First-principles data

* C₆H₅IN₂ (P-1): PET-MAD-S 1.6+D3(BJ) (machine-learned potential) Hill shear modulus 8.20 GPa, VRH Young's modulus 19.90 GPa, isotropic Poisson ratio (VRH) 0.214
* V₃Hf₂Ta₃C₈ (P2/m): MACE-MPA-0 (machine-learned potential) Hill shear modulus 200.0 GPa, VRH Young's modulus 495.5 GPa, isotropic Poisson ratio (VRH) 0.239, longitudinal sound velocity vl (polycrystalline) 7.221 km s⁻¹, polycrystalline shear wave velocity 4.231 km s⁻¹, θD^el 634.4 K
* Si₇Ge₂Sn₅ (R3m): PET-OMat-S (machine-learned potential) Hill shear modulus 36.42 GPa, VRH Young's modulus 89.80 GPa, C11 108.8 GPa, C12 31.96 GPa, C13 25.77 GPa, C33 119.6 GPa
* Zn3PrBi2 (P-3m1): MACE-MPA-0 (machine-learned potential) Hill shear modulus 18.92 GPa, VRH Young's modulus 50.38 GPa, C11 72.76 GPa, C12 47.45 GPa, C13 36.49 GPa, C33 64.99 GPa
* Kr (Fm-3m): rVV10 Hill shear modulus 2.69 GPa, VRH Young's modulus 6.91 GPa, C11 7.34 GPa, C12 4.40 GPa, C44 4.02 GPa
* LuZrFeGe2 (C2/m): MACE-MPA-0 (machine-learned potential) Hill shear modulus 65.43 GPa, VRH Young's modulus 166.0 GPa, isotropic Poisson ratio (VRH) 0.268, longitudinal sound velocity vl (polycrystalline) 4.884 km s⁻¹, polycrystalline shear wave velocity 2.748 km s⁻¹, θD^el 347.9 K
* VC (P-6m2): PET-OMat-S (machine-learned potential) Hill shear modulus 163.5 GPa, VRH Young's modulus 416.7 GPa, C11 515.1 GPa, C12 154.1 GPa, C13 184.5 GPa, C33 733.7 GPa; vs lab value: VC (Fm-3m): shear modulus 163 GPa (polycrystal, 298 K), Young's modulus 430 GPa (polycrystal, ultrasonic)
* BaPdSn₂ (Cmcm): PET-MAD-S 1.6 (machine-learned potential) Hill shear modulus 17.08 GPa, VRH Young's modulus 45.95 GPa, isotropic Poisson ratio (VRH) 0.345, longitudinal sound velocity vl (polycrystalline) 3.175 km s⁻¹, polycrystalline shear wave velocity 1.542 km s⁻¹, θD^el 170.3 K
* Mn₄Fe (I4/m): MEAM (force field) (remark: doubtful: it relaxed to a cell whose proportions differ from the given one's by over 8%) Hill shear modulus 53.29 GPa, VRH Young's modulus 142.1 GPa, C11 216.8 GPa, C12 84.21 GPa, C13 125.3 GPa, C33 173.6 GPa
* La₈O₈Te₃S (P4/mmm): MACE-MPA-0 (machine-learned potential) Hill shear modulus 27.81 GPa, VRH Young's modulus 73.47 GPa, C11 146.4 GPa, C12 51.97 GPa, C13 37.59 GPa, C33 90.42 GPa
* Ti₃Si (Pm-3n), lattice parameters set to V₃Si values: PET-OMat-S (machine-learned potential) Hill shear modulus 95.52 GPa, VRH Young's modulus 254.9 GPa, C11 416.7 GPa, C12 176.2 GPa, C44 81.83 GPa, isotropic Poisson ratio (VRH) 0.334
* Mg₂YIn₃ (Cmmm): MACE-MPA-0 (machine-learned potential) Hill shear modulus 26.91 GPa, VRH Young's modulus 68.26 GPa, isotropic Poisson ratio (VRH) 0.268, longitudinal sound velocity vl (polycrystalline) 3.917 km s⁻¹, polycrystalline shear wave velocity 2.204 km s⁻¹, θD^el 252.8 K
* Lu₃CuSiSe₇ (P6₃): PET-MAD-S 1.6+D3(BJ) (machine-learned potential) Hill shear modulus 25.24 GPa, VRH Young's modulus 66.23 GPa, C11 109.4 GPa, C12 45.20 GPa, C13 48.79 GPa, C33 57.08 GPa
* Sr₂In₆Ga (P-3m1), lattice parameters set to Sr₂In₆Sn values: MACE-MPA-0 (machine-learned potential) Hill shear modulus 8.87 GPa, VRH Young's modulus 23.53 GPa, C11 33.57 GPa, C12 16.05 GPa, C13 17.06 GPa, C33 36.58 GPa
* Zn₂SnSiAs₄ (I-42m): PET-MAD-S 1.6 (machine-learned potential) Hill shear modulus 37.61 GPa, VRH Young's modulus 93.96 GPa, C11 96.62 GPa, C12 45.49 GPa, C13 45.89 GPa, C33 94.45 GPa
* Li2V2Se3S (P3m1): PET-OMAD-S (machine-learned potential) Hill shear modulus 52.55 GPa, VRH Young's modulus 128.0 GPa, C11 162.2 GPa, C12 49.09 GPa, C13 34.33 GPa, C33 127.0 GPa
* VPt (P4/mmm): MACE-MPA-0 (machine-learned potential) Hill shear modulus 124.6 GPa, VRH Young's modulus 318.7 GPa, C11 459.7 GPa, C12 127.2 GPa, C13 148.1 GPa, C33 399.3 GPa
* AuInGa₄Se₈ (P-42m): PET-OMAD-S (machine-learned potential) Hill shear modulus 20.88 GPa, VRH Young's modulus 52.95 GPa, C11 61.56 GPa, C12 41.01 GPa, C13 24.60 GPa, C33 47.93 GPa
* GdKSe2 (R-3m), on the lattice of GdTlSe2: GGA-PBEsol Hill shear modulus 24.34 GPa, VRH Young's modulus 60.86 GPa, C11 79.98 GPa, C12 22.88 GPa, C13 24.16 GPa, C33 64.41 GPa
* ZnInGaSnN₄ (Amm2), Cm ordering, 50% unlike pairs: PET-OMat-S (machine-learned potential) Hill shear modulus 67.70 GPa, VRH Young's modulus 173.0 GPa, maximum zone-centre vibrational frequency of the computational cell 605.3 1/cm, relative energy E_rel (reference: Pm ordering) 14.89 meV per atom, isotropic Poisson ratio (VRH) 0.278, longitudinal sound velocity vl (polycrystalline) 5.896 km s⁻¹
* MgSc₂GeO₆ (R3), lattice parameters set to MgSc₂HfO₆ values: GGA-PBEsol Hill shear modulus 70.52 GPa, VRH Young's modulus 175.9 GPa, C11 246.1 GPa, C12 95.85 GPa, C13 47.30 GPa
* NaKMg2BiSb (Aem2): PET-MAD-S 1.6 (machine-learned potential) Hill shear modulus 13.89 GPa, VRH Young's modulus 34.75 GPa, isotropic Poisson ratio (VRH) 0.251, longitudinal sound velocity vl (polycrystalline) 3.230 km s⁻¹, polycrystalline shear wave velocity 1.862 km s⁻¹, θD^el 197.0 K
* Ir₂AlGa (Fm-3m): GGA-PBEsol Hill shear modulus 68.01 GPa, VRH Young's modulus 187.1 GPa, C11 293.1 GPa, C12 229.7 GPa, C44 112.7 GPa, isotropic Poisson ratio (VRH) 0.376
* Sr₃Bi₂Se₄Te₂ (R-3m), lattice parameters set to Sr₃Bi₂S₄Te₂ values: rVV10 Hill shear modulus 28.86 GPa, VRH Young's modulus 74.22 GPa, C11 96.29 GPa, C12 31.60 GPa, C13 45.69 GPa